Crystal; Space group; Case; Method; Remark; Volume [Å³ per atom]; lab value
Mg6AlSn; Amm2; -; PET-MAD-S 1.6 (machine-learned potential); -; 21.7; -
In2Ga2AsP3; R3m; -; WC; -; 24.1; -
KSr2Ca3; P4/mmm; -; PET-MAD-S 1.6 (machine-learned potential); -; 51.0; -
Ti3B2; P4/mbm; -; PET-OMat-S (machine-learned potential); -; 11.8; -
KAuO; I4/mmm; -; r2SCAN meta-GGA; -; 21.6; -
InGa2N2As; Imm2; -; PET-OMAD-S (machine-learned potential); -; 15.5; -
dicobalt carbide; Pnnm; under biaxial strain of -2.25% in the (001) plane; r2SCAN meta-GGA; -; 8.7; unstrained Co2C (Pnnm): volume 9.38 Å³/atom (diffraction)
Hf2GePtS8; C2/m; -; DFT (PBEsol); -; 20.7; -
Sr2PbO4; I4/mmm; -; SevenNet-l3i5 (machine-learned potential); -; 16.8; Sr2PbO4 (Pbam): volume 15.47 Å³/atom (diffraction)
FeCuN; P4/nmm; under 8 GPa; r2SCAN meta-GGA; -; 9.9; -
PbCdSnS3; P3m1; under biaxial strain of -1.5% in the (0001) plane; HSE06 hybrid DFT; -; 23.4; -
Ta5Zn; P-62m; -; HSE06 hybrid DFT; -; 17.9; -
W8NbMo; P-1; under biaxial strain of -4.5% in the (001) plane; DFT (PBEsol); -; 15.0; -
RuCu8; I4/mmm; -; r²SCAN+SOC; -; 11.8; -
Sc2Mg; Cmcm; -; HSE06 hybrid DFT; -; 24.0; -
Ni3In2Sn; R32; -; DFT (PBEsol); -; 16.9; -
TiSnPtSe6; P312; -; rVV10; -; 24.5; -
YScAlN3; P3m1; +1% [0001] uniaxial strain; LAK; -; 11.7; -
CoPt8; I4/mmm; -; HSE06 hybrid DFT; doubtful; 14.9; -
TlInCd2F4Cl2; I4mm; -; DFT (PBEsol); -; 21.0; -
trigonal silver fulminate (AgNCO); -; -; DFT (PBEsol); -; 16.7; volume 16.27 Å³/atom (diffraction)
laitakarite (Bi4Se3); -; -3% [1-100] uniaxial strain; GFN1-xTB (tight binding); -; 27.3; unstrained Bi4Se3 (R-3m): volume 30.08 Å³/atom (diffraction)
InGa3Al2N6; Cm; -; HISS+SOC; -; 11.5; -
PdAg3; I4/mmm; -; PET-OMat-S (machine-learned potential); -; 17.1; -
Al4NP3; P3m1; -; r2SCAN meta-GGA; -; 17.8; -
FeBiO4; Cmmm; -; SevenNet-l3i5 (machine-learned potential); -; 12.7; -
YBiO2S; P3m1; -; DFT (PBEsol); -; 17.1; -
Ca4SSe3; P4/mmm; -; DFT (PBEsol); -; 24.6; -
Sr4Sb3AsH4; Cm; -; SevenNet-0+D3(BJ) (machine-learned potential); doubtful: it relaxed to a cell whose proportions differ from the given one's by over 8%; 23.1; -
calcium silicon nitride; I-42d; -; DFT (PBEsol); -; 11.9; CaSiN2 (Pbca): volume 12.11 Å³/atom (150 K, diffraction)
TiTaAu; P4/nmm; -; DFT-LDA; -; 16.4; -
ScZr3Ge2; P-4m2; -; r2SCAN meta-GGA; -; 20.1; -